hexagonal SnCuGd (P6$_3$mc), under uniaxial strain of +2% in the [1$\bar{1}$00] direction | MACE-MPA-0 (machine-learned potential) | volume 23 Å³/atom
monoclinic Sn$_2$HgAu$_9$ (C2), +2% (001) biaxial strain | PBE | calculated band gap 0.0 eV
cubic tricesium bismuthide (Fm$\bar{3}$m) | r2SCAN | formation energy -0.5 eV/atom
rhombohedral SnGa$_2$BaO$_6$ (R32) | PBE (remark: doubtful: it includes the strain energy of another functional's geometry) | formation energy -1.7 eV/atom
tetragonal AgNaO (I4/mmm), initial structure: I$\bar{4}$m2 | PBE0@PBE | calculated smallest direct gap 3.312 eV
monoclinic AgLiP$_2$Te$_6$ (C2) | SCAN (remark: doubtful: it includes the strain energy of another functional's geometry) | formation energy -0.1 eV/atom
Fe$_4$NdSb$_{12}$ skutterudite | PBE | lattice constant a 9.180 Å [observed: a = 9.136 Å (polycrystal, powder X-ray diffraction)]
ScCu2InO4 (P312) | PBE | electron effective mass 0.61 m_e
tetragonal SnSb$_2$Te$_4$ (I$\bar{4}$m2) | PBEsol | formation energy -0.1 eV/atom [observed: SnSb2Te4 (R-3m): formation enthalpy = -143.6 kJ/mol (powder, 298 K, EMF of concentration cells)]
perovskite caesium cadmium fluoride, +1% (001) biaxial strain | PET-OMat-S (machine-learned potential) | volume 19 Å³/atom
SnSr$_3$O$_4$, free-standing 2D crystal | HSE06 | calculated band gap 1.0 eV
carbon, free-standing 2D crystal, -1% in-plane uniaxial strain perpendicular to the shortest lattice vector | PW91 (remark: doubtful: the k-mesh, or the interpolation on it, may be too coarse; without LO-TO splitting) | highest zone-center phonon 1632 cm-1